DFT results

| Crystal | Symmetry | Case | Theory | Remark | Result | lab value |
|---|---|---|---|---|---|---|
| monoclinic Cl2O2Sr2Zn | C2/m | - | AM05 | - | calculated E_g^dir 4.204 eV | - |
| tetragonal MgS4Zn3 | P-4m2 | - | GW (G0W0@HSE06) | - | calculated E_g^dir 4.228 eV | Zn0.75Mg0.25S (alloy, P63mc): band gap = 3.95 eV (film, 300 K, optical transmission) |
| SrBi2O4 | C2/m | +1.5% biaxial strain in the (100) plane, other dimensions held | HSE06+D3(BJ) | - | calculated E_g^dir 3.829 eV; E_strain 2.599 meV atom⁻¹; mean biaxial stress (tension positive) 1.554 GPa | - |
| monoclinic AlGa2N2P | Cm | - | HSE06 | - | calculated E_g^dir 1.040 eV; direction-averaged hole mass m_h (harmonic mean) 0.400 m_e | - |
| trigonal MgSe3Zn2 | P3m1 | - | PBEsol | - | calculated E_g^dir 1.455 eV | - |
| monoclinic Ag2I4InNa | P2/m | same cell size and shape as K2NaInI4 | HSE06 | - | calculated E_g^dir 3.090 eV | - |
| hexagonal AuCuIn2O4 | P-6m2 | pressure: 4 GPa | PBEsol | doubtful: the gap is so narrow that the bands may be crossed or inverted | calculated E_g^dir 0.742 eV | - |
| orthorhombic Ga2Te3 (gallium sesquitelluride) | Imm2 | - | LDA | doubtful: the gap is so narrow that the bands may be crossed or inverted | calculated E_g^dir 0.139 eV | - |
| GaScIn2N4 | Cmmm | - | HSE06 | - | calculated E_g^dir 1.987 eV | - |
| rhombohedral Bi2O6SrZr | R3 | pressure: 4 GPa | HSE06 | - | calculated E_g^dir 4.214 eV | - |
| orthorhombic CS2 (carbon bisulfide) | Cmce | pressure: 6 GPa | HSE06+D3 | - | calculated E_g^dir 2.950 eV | - |
| hexagonal trilithium phosphide | - | pressure: 9 GPa | WC | - | calculated E_g^dir 1.929 eV | - |